Calculated properties

When Pb₂ScSbO₆ (Fm3̄m) is calculated with r2SCAN+rVV10, the conduction-band effective mass is 0.32 m_0. When the intermetallic Pd₂ZrAl(101̄0) surface (P6₃/mmc) is calculated with r2SCAN, the surface energy per unit area is 1.83 J m-2. We ran r2SCAN on CsCl-type LaAg and found that its total magnetic moment per atom is 0.00 μB per atom. When the ScSeS(011) surface (Immm) is calculated with PBE, the surface energy per unit area is 0.28 J m-2. When UGeTe (P2₁/m) is calculated with r2SCAN, the largest atom-resolved magnetic moment is 2.38 Bohr magnetons, the magnetization is 0.00 T, the absolute spin polarisation at the Fermi level is 0.0 % and the ferromagnetic stabilization energy relative to the lowest competing magnetic order is -17 meV per magnetic atom. Measurements on UGeTe (UGeTe type, I4/mmm) find an ordered moment of 1.5 μB (for U). We ran HSE06 on the cesium sodium bismuth chloride Cs₂NaBiCl₆ (Fm3̄m) and found that its calculated Eg^dir is 4.87 eV. When the thallium copper zirconium selenide TlCuZr₂Se₄ (R3m) is calculated with HSE06, the calculated energy gap is 0.00 eV. We ran r2SCAN on intermetallic ErAu₂ (I4/mmm) and found that its mean atomic volume is 20.2 A^3/atom. In experiments on it, the volume is 19.94 Å³/atom (diffraction). When the scandium vanadium oxide ScVO₄ (Cmcm) is calculated with r2SCAN, the mass per unit volume is 3.40 g/cm3, the E_compound − E_competing phases is 13 meV/atom and the atomization energy per atom is 6.47 eV atom⁻¹. Experiment gives ScVO4 (I41/amd) a density of 3600 kg/m³, or 3.6 g/cm³. When ThNI (P4/nmm) is calculated with vdW-DF3-opt2, the formation enthalpy is -1.89 eV atom⁻¹. We ran HSE06 on AgSe₃I (Pmna) and found that its calculated Eg^dir is 2.23 eV. We ran r2SCAN on zinc-doped GaAs with a dopant concentration of 10^18.24 cm⁻³, grown at 420 °C and anion share 0.6 and found that its log10 of the hole concentration in cm⁻³ is 18.22 and its thermodynamic supersaturation is -0.574 eV. We ran r2SCAN on the lanthanum copper bismuth antimonide LaCuBiSb (P4/nmm) and found that its formation enthalpy is -0.68 eV atom⁻¹. When the gallium aluminum sulfide GaAlS₃ (R3̄m) is calculated with HSE06+D3, the calculated Eg^dir is 2.97 eV, the mass per unit volume is 3.34 g/cm3 and the E_compound − E_competing phases is 29 meV/atom. We ran rev-vdW-DF2 on the barium iridium iodide Ba₂IrI₂ (R3̄m) (remark: the magnetic order is undecided) and found that its largest atom-resolved magnetic moment is 0.99 Bohr magnetons, its magnetization is 0.06 T, its absolute spin polarisation at the Fermi level is 100 % and its ferromagnetic stabilization energy relative to the lowest competing magnetic order is 0.0 meV per magnetic atom. We ran r2SCAN on the lanthanum cobalt arsenide LaCo₂As₂ (I4/mmm) (spin-restricted) and found that its mean atomic volume is 17.4 A^3/atom. Measurements on LaCo2As2 (I4/mmm) find a volume of 17.21 Å³/atom (298 K, diffraction).